DFT results

Within PBE, the (001) surface of rock-salt ScN (Fm-3m) (11.2 Å film) is found to have a WF of 3.54 eV. The (11-20) facet of InGaNAs (#156) (t_film = 5.6 Å) was studied in LDA, where its valence band maximum below the vacuum level equals 5.31 eV. CsRbSnI2Br4 (#119) was studied in PBEsol, where its E_f equals -1.30 eV atom⁻¹. Within LDA, the (11-20) facet of GeC5 (#156) (t_film = 4.1 Å) is found to have a WF of 5.08 eV. The (11-20) facet of YAlN2 (#156) (t_film = 6.9 Å) was studied in PBE, where its valence band maximum below the vacuum level equals 3.88 eV. A neutral Ge monovacancy (site 1 of 2) in Ge2SiN4 (#9) (28-atom supercell, elemental reference states) was studied in LDA (remark: doubtful: it includes the strain energy of another functional's geometry), where its defect formation enthalpy ΔHf equals 9.06 eV. Within PBEsol, the (11-20) facet of SrInAl2Sb (#156) (t_film = 9.0 Å) is found to have a WF of 3.30 eV. The (111) facet of cuprite-type argentous oxide (t_film = 5.4 Å) was studied in WC, where its surface energy equals 0.68 J/m². The (100) surface of CoAl6 (C2/m) (12.9 Å film) was studied in MACE-MPA-0 (machine-learned potential), where its surface energy equals 0.82 J/m². Within PBE, the (11-20) facet of Al3As2Sb (#156) (t_film = 6.2 Å) is found to have a valence band maximum below the vacuum level of 5.04 eV. In the lab, MoO3 (Pnma) shows a volume of 12.68 Å³/atom (293 K, diffraction). MoO3 (P4/nmm) was studied in PBE, where its V/N equals 14.7 Å^3/atom. IrCS4 (P21/c) was studied in PBEsol, where its density of electronic states g(E) within roughly 0.4 eV on either side of the Fermi level equals 0.135 states/eV per atom, its isotropic shear modulus μ (Hill approximation) equals 38.95 GPa and its isotropic Young's modulus in the Voigt–Reuss–Hill (VRH) scheme equals 96.19 GPa. Within HSE03, VCoNiSi3 (#160) is found to have a theoretical smallest valence-to-conduction band gap at the same k-point of 1.241 eV. The (110) surface of CoNi3B2 (Fmm2) (7.3 Å film) was studied in PET-OMat-S (machine-learned potential), where its surface energy equals 2.36 J/m². Ga replacing Ge in ordered Ge0.5Si0.5C (#115) (1 out of 8) was studied in PBEsol (remark: doubtful: it includes the strain energy of another functional's geometry), where its substitution energy equals 1.16 eV. Sb substituting for Se in WMoSeTe3 (P3m1) (1 in 4) was studied in rev-vdW-DF2, where its unit-cell edge length a equals 3.501 Å, its unit-cell edge length c equals 13.67 Å, its average distance from the impurity site to the 3 nearest atoms equals 2.739 Å and its atomic volume change ΔΩ/Ω0 equals 0.365 %. Within RPBE+D3, lithium tetraselenophosphate (#121) is found to have a hole effective mass mh* harmonically averaged over directions of 1.077 m0. Si substituting for Ga (site 1 of 2) in defect chalcopyrite ZnGa2S4 (I-4) (1 in 10) was studied in r2SCAN, where its unit-cell edge length a equals 5.326 Å, its unit-cell edge length c equals 10.39 Å, its average distance from the impurity site to the 4 nearest atoms equals 2.248 Å and its atomic volume change ΔΩ/Ω0 equals 0.763 %. Mg2ZnCdCl8 (#2) was studied in r²SCAN+D3(BJ) (remark: doubtful: it includes the strain energy of another functional's geometry), where its E_f equals -1.78 eV atom⁻¹. Within PBEsol, Al replacing Zn (site 1 of 3) in Mg2CdZn3O6 (#156) (1 out of 9) is found to have a theoretical highest occupied to lowest unoccupied eigenvalue gap of 0.000 eV. The (010) facet of W3Ag2 (#69) (t_film = 4.4 Å) was studied in AM05 (remark: doubtful: it includes the strain energy of another functional's geometry), where its surface energy equals 2.31 J/m². Within r2SCAN, a sheet of Mo2Se3Te is found to have a valence band maximum below the vacuum level of 5.36 eV. Pb3S2Se (#164) was studied in PBEsol (remark: doubtful: the gap is so narrow that the bands may be inverted), where its electron effective mass equals 0.10 m0. Within PBEsol, the (11-20) facet of Ga2CS (#160) (t_film = 8.8 Å) is found to have a surface energy of 1.13 J/m².